Simulation summary

r2SCAN+rVV10 run on BiBaLi (P-62m) finished: formation energy = -0.98 eV per atom
the RPA on formation and cohesion (on PBEsol's orbitals) run on TiP2 (Pnma) (remark: from hcp Ti) finished: formation energy by the RPA = -0.84 eV per atom
r2SCAN+rVV10 run on MnCoTe2 (Pccm) finished: density = 5.77 g/cm³, energy above competing phases = 113 meV/atom, cohesive energy = 3.60 eV/atom
r²SCAN run on Mn9Pt8B2 (Cmmm) finished: density = 13.38 g/cm³, energy above competing phases = 61 meV/atom, cohesive energy = 5.21 eV/atom, states at Fermi level = 0.16 per eV per atom
r²SCAN run on FeMn3K4Te8 (C2) finished: net magnetic moment = 0.44 μB per atom
r²SCAN run on Sr2PI2 (C2/m), gap: HSE06, wavelength: 589, thickness: 500 finished: calculated Kane energy of the transition across the least direct gap = 0.20 eV
r²SCAN run on RhMg3 (P-1) finished: density = 4.07 g/cm³, energy above competing phases = 28 meV/atom, cohesive energy = 2.96 eV/atom, states at Fermi level = 0.44 per eV per atom
r2SCAN+rVV10 run on BiNa6H2Br (P63/mmc) finished: volume = 21.1 Å³ per atom
r²SCAN run on Pb2Na2CsCl7 (P4/mmm) finished: net magnetic moment = 0.00 μB per atom
r2SCAN+U+rVV10 run on ThNiO3 (Pm-3m) finished: volume = 11.2 Å³ per atom
r²SCAN run on ReMoVB6 (P3m1) finished: formation energy = -0.52 eV per atom
r2SCAN+U+rVV10 run on Mn5Cl8 (C2/m) finished: formation energy = -1.42 eV per atom
optB86b-vdW run on PNH3I3 (Cm) finished: volume = 22.3 Å³ per atom
r²SCAN run on Ta3Co8Si3 (Fm-3m), no spin finished: volume = 11.9 Å³ per atom
HSE run on In2MgS4 (R-3m) finished: volume = 25.1 Å³ per atom [experimental value: In2MgS4 (Fd-3m): volume 21.80 Å³/atom (diffraction)]
r2SCAN+U+rVV10 run on FeMnBi2O6 (Cm) finished: net magnetic moment = 0.10 μB per atom
r2SCAN+U+rVV10 run on Ac2MgO4 (I4/mmm) finished: calculated band gap = 2.58 eV
r²SCAN run on Pd3CaGe2 (Imma) finished: formation energy = -0.69 eV per atom
r²SCAN run on RhLuF8 (Cccm) finished: density = 4.84 g/cm³, energy above competing phases = 24 meV/atom, cohesive energy = 4.33 eV/atom
HSE run on Ga3In2P3S3 (Pmm2) finished: calculated least direct gap = 2.16 eV
r2SCAN+rVV10 run on ZrCs2I6 (Fm-3m) finished: density = 4.73 g/cm³, energy above competing phases = -82 meV/atom, cohesive energy = 3.26 eV/atom
r2SCAN0 run on Al2Ca3Na2F14 (I213) finished: calculated least direct gap = 11.00 eV, density = 3.08 g/cm³, energy above competing phases = 1 meV/atom [experimental value: density 2.974 g/cm³ (verneite, from unit cell and empirical formula of natural sample, X-ray density)]
HSE run on MgSiF6 (P312) finished: volume = 16.4 Å³ per atom
r²SCAN run on Mg2B2O5 (P-1) finished: electronic permittivity by r2SCAN = 2.69